Compound; Space group; Case; experiment; Theory; Remark; Computed electronic band gap [eV]
YNaS2; R-3m; -; YNaS2 (R-3m): band gap = 4.01 eV (doped, band edge in photoluminescence excitation); HSE06 hybrid DFT; -; 3.32
Cu2TlTe2; I4/mmm; -; -; revPBE; -; 0.00
AlInP2; P-3m1; -; Al0.5In0.5P (alloy, F-43m): smallest direct gap = 2.69 eV (film, 5 K); PBEsol+D3(BJ); -; 0.00
NbW2Mo; Pm; at 2 GPa; -; r2SCAN meta-GGA; -; 0.00
A15 AuZr3; -; +2% biaxial strain in the (110) plane, other dimensions held; unstrained AuZr3 (Pm-3n): band gap = 0 eV (a metal, no gap); DFT (PBE); -; 0.00
PtZrS4; P2/m; +1.5% uniaxial strain along [010]; -; HSE03; -; 1.01
Al2B3N4P; Cm; at 6 GPa; -; HSE06@PBE; -; 0.70
AlGaSrTe4; I222; -; -; HSE06@PBE; doubtful; 1.27
GeO2; C2221; -1% biaxial strain in the (001) plane; unstrained GeO2 (rutile, P42/mnm): band gap = 4.68 eV (10 K, optical absorption); DFT (PBEsol); -; 3.46
VSi2; I4/mmm; on the lattice of WSi2; unstrained VSi2 (P6222): band gap = 0 eV (a metal, no gap); DFT (PBE); -; 0.00
alpha-quartz-type FePO4; -; -; -; HSE06 hybrid DFT; not the ground state; 3.99
Y3Sc3InN7; R3m; +1.5% uniaxial strain along [0001]; -; DFT (PBE); -; 0.38